alpha-P4S4 [C2/c] / r2SCAN+rVV10 / modulus of elasticity in shear 8 GPa / Young's modulus E 19 GPa
gamma-trititanium pentaoxide [C2/c] / HSE / theoretical energy gap 0.67 eV; vs lab value: Ti3O5 (C2/m): band gap 0.14 eV
orthorhombic BiInTe [Pnma] / r2SCAN+rVV10 / formation energy from the elements -0.31 eV atom⁻¹
triclinic sodium gadolinium tetrafluoride [P1] / an estimate of Ce³⁺'s light (r2SCAN+U ΔSCF and a learned potential's force constants, scaled to measurement) / predicted energy of the 5d–4f luminescence of Ce³⁺ 4.79 eV